Compound  Space group  System  experimental value  Theory  Remark  Result
CsPbF3 (110)/GaAs (110) junction  -  -  -  r2SCAN+rVV10  -  work of separation 0.592 J/m²; shortest distance across 1.91 Å; interface dipole -1.98 eV
CsCl-type TiRu  -  spin-restricted  TiRu (Pm-3m): volume = 14.42 Å³/atom (diffraction)  r2SCAN  -  volume 14.4 Å³/atom
R32 Ni3Se2(01-12) on Imma MgB7(010)  -  -  -  r2SCAN+rVV10  -  shortest distance across 2.00 Å; interface dipole 0.777 eV
CdF2 (110)/trigonal SiO2 (10-10) junction  -  -  -  r2SCAN+rVV10  -  shortest distance across 1.60 Å
Ta2B (101)/SrTa2O6 (100) junction  -  -  -  r2SCAN+rVV10  this method failed a lab check: work of separation  work of separation 2.19 J/m²
RbAgO (110)/Ta2O5 (100) junction, coincidence cell 2  -  -  -  r2SCAN+rVV10  -  work of separation 1.13 J/m²; shortest distance across 2.17 Å; interface dipole -4.61 eV
CaO (100) covered by NaTlO2 (10-14)  -  -  -  r2SCAN+rVV10 with HSE06 band edges  -  valence offset (film less substrate) 0.127 eV; conduction offset (film less substrate) -3.36 eV
P6222 NbSi2(10-10) on R-3m NaInSe2(10-14)  -  -  -  r2SCAN+rVV10  -  shortest distance across 2.39 Å; interface dipole -0.336 eV
GaP (100) covered by tetragonal HfO2 (001)  -  -  -  r2SCAN+rVV10 with HSE06 band edges  -  valence offset (film less substrate) -3.58 eV; conduction offset (film less substrate) 0.511 eV
CaTe (100)/Ar (111) junction  -  -  -  r2SCAN+rVV10  -  work of separation 0.122 J/m²; shortest distance across 4.18 Å; interface dipole 0.0744 eV
TiO (201)/Bi2O2Te (103) junction  -  -  -  r2SCAN+rVV10  this method failed a lab check: work of separation  work of separation 2.59 J/m²
junction between Si0.5Ge0.5 and Si grown on Ge(001)  -  -  the interface of Si with Si0.5Ge0.5: conduction band offset = 185 meV (Si0.5Ge0.5's edge is the higher, film, 298 K, strain-symmetrized superlattice, I-V transport), valence band offset = 240 meV (Si0.5Ge0.5's edge is the higher, film, strained, on Si0.75Ge0.25 buffer, error 60 meV, in situ x-ray photoemission)  HSE06+SOC  -  electron barrier from the first layer into the second -0.435 eV; hole barrier from the first layer into the second 0.236 eV; calculated first layer's gap 0.668 eV; calculated second layer's gap 0.469 eV
Ta2Se/PdS2 monolayer junction  -  -  -  r2SCAN+rVV10  -  unrelaxed work of separation 0.334 J/m²; spacing 3.09 Å; work function of the contact 3.78 eV; change of vacuum level on adding the sheet 0.595 eV
1L-InOBr/1L-HfS2  -  -  -  r2SCAN+rVV10 with HSE06 band edges  -  electron barrier from the lower sheet into the upper 0.574 eV
two-layer MgAl2Te4  -  -  -  r2SCAN+rVV10  -  normal stiffness 31.5 GPa/nm; shear stiffness 8.48 GPa/nm; gap between the layers' outermost nuclei 3.58 Å
Im-3m Ta(110) on Pnma YScO3(001)  -  -  -  r2SCAN+rVV10  -  shortest distance across 1.99 Å; interface dipole 2.04 eV
Ba7Bi3O2  I4/mmm  -  -  r2SCAN  -  work of adhesion to sapphire(0001) by r2SCAN 1.82 J/m²
CoAl (100) contact to MgO (100)  -  -  -  r2SCAN+rVV10 with HSE06 band edges  this method failed a lab check: a barrier's change between two metals on one substrate  electron barrier 2.29 eV; hole barrier 4.40 eV
MgO (100)/MgI2 (0001) junction  -  -  -  r2SCAN+rVV10  -  work of separation 0.251 J/m²; shortest distance across 3.49 Å; interface dipole 0.292 eV
ZrB12 (111) contact to cubic HfO2 (111), coincidence cell 3  -  -  -  r2SCAN+rVV10 with HSE06 band edges  this method failed a lab check: a barrier's change between two metals on one substrate  electron barrier 1.75 eV; hole barrier 3.68 eV
GaS (0001)/SrZn2P2 (0001) junction  -  -  -  r2SCAN+rVV10  -  work of separation 0.295 J/m²; shortest distance across 2.97 Å; interface dipole -0.427 eV
HfRu (110)/ScPtSb (110) junction  -  -  -  r2SCAN+rVV10  this method failed a lab check: work of separation  work of separation 3.64 J/m²
Pm-3m RuAl(100) on Cmcm Sr2Ta2O7(010)  -  -  -  r2SCAN+rVV10  this method failed a lab check: work of separation  work of separation 1.55 J/m²
Mg3Ta on amorphous HfSiO4  -  -  -  r2SCAN with HSE06 band edges  a learned potential made the glass; doubtful  hole barrier 5.13 eV
Cmcm YGe(010) on Imma Zn2SnO4(010) [spinel (110)]  -  -  -  r2SCAN+rVV10  this method failed a lab check: work of separation  work of separation 3.42 J/m²
TiAl3 (101) contact to SnO2 (101)  -  -  -  r2SCAN+rVV10 with HSE06 band edges  this method failed a lab check: a barrier's change between two metals on one substrate  electron barrier -0.241 eV; hole barrier 3.09 eV
LiCl (100) covered by Li2S (111)  -  -  -  r2SCAN+rVV10 with HSE06 band edges  -  valence offset (film less substrate) 1.70 eV; conduction offset (film less substrate) -1.87 eV
junction between Ba0.5Ca0.5Zr0.75Sn0.25O3 and SrHf0.25Ti0.75O3 grown on LaScO3(001)  -  -  -  a dielectric-dependent hybrid+SOC  this method failed a lab check: barrier for electrons  electron barrier from the first layer into the second -1.77 eV
F-43m ZnS(110) on P-43m Cu3NbS4(110)  -  -  -  r2SCAN+rVV10  -  shortest distance across 2.19 Å
I4/mmm Pt2Si(101) on Fm-3m BaF2(110), fit 2  -  -  -  r2SCAN+rVV10 with HSE06 band edges  this method failed a lab check: a barrier's change between two metals on one substrate  electron barrier 4.04 eV; hole barrier 4.80 eV
TaO2 (100)/Mg4Nb2O9 (0001) junction  -  -  -  r2SCAN+rVV10  -  shortest distance across 1.99 Å; interface dipole 0.0741 eV
interface between AuGa2 and InAlAs2 (110)  -  -  -  r2SCAN  -  interface energy 0.679 J/m²